Simulation summary

Zn₄CoY (F-43m, #216), at a pressure of 7.5 GPa by PBEsol -> volume 14.1 Å³ per atom
InAlGaPdIr₂Ta₃ (Pm, #6) by PET-OMat-S (machine-learned potential) -> volume 16.5 Å³ per atom
NiCs₂TeO₆ (P-3m1, #164), at a pressure of 4 GPa by PBEsol -> volume 16.3 Å³ per atom
BiAg₆SbO₈ (R3, #146) by TM -> volume 14.2 Å³ per atom
delta′-dititanium nitride by WC -> volume 12.4 Å³ per atom [experiment: volume 12.58 Å³/atom (diffraction)]
BaMgC2N4 (R-3m) by WC -> volume 15.5 Å³ per atom
Sn₂Ga₄FeSc₂ (I4/mmm, #139), (001) biaxial strain, ε = -0.75% by r2SCAN -> volume 18.7 Å³ per atom
AlAu₄Mg₃ (I4/mmm, #139) by SG4 -> volume 16.8 Å³ per atom
MgZn2 (C2/c), +1.5% biaxial strain in the (001) plane by PET-OMAD-S (machine-learned potential) -> volume 16.3 Å³ per atom [experiment: unstrained MgZn2 (P63/mmc): volume 16.23 Å³/atom (diffraction)]
Rh₅Co₃ (P4/mmm, #123) by MACE-MPA-0 (machine-learned potential) -> volume 13.2 Å³ per atom
Al₂Ba₃GeSi (Imm2, #44) by optPBE-vdW -> volume 32.0 Å³ per atom
Al₅Ni₃PtCo (I4/mmm, #139) by MACE-MPA-0 (machine-learned potential) -> volume 12.4 Å³ per atom